DFT results

## Hf4CN3 (Pm-3m)
r2SCAN results
mean atomic volume: 11.8 Å3/atom

## Cs4FeRuO6 (P2/c)
r2SCAN+U results
mean atomic volume: 20.1 Å3/atom

## AlAsO4 (Cmmm)
HSE06 results
mean atomic volume: 8.9 Å3/atom
experimental value: AlAsO4 (P3121): volume 13.61 Å³/atom (173 K, diffraction)

## Hf4TiSn3O16 (Immm)
r2SCAN results
mean atomic volume: 12.1 Å3/atom

## Hf2As3Se (P4mm)
r2SCAN+rVV10 results
mean atomic volume: 18.9 Å3/atom

## FeTa2O6 (P42/mnm)
r2SCAN+U results
mean atomic volume: 11.6 Å3/atom
experimental value: volume 11.52 Å³/atom (diffraction)

## CoMoN3 (R-3)
r2SCAN+rVV10 results
mean atomic volume: 9.6 Å3/atom

## antifluorite Be2B
PBEsol results
mean atomic volume: 7.9 Å3/atom
experimental value: volume 8.49 Å³/atom (diffraction)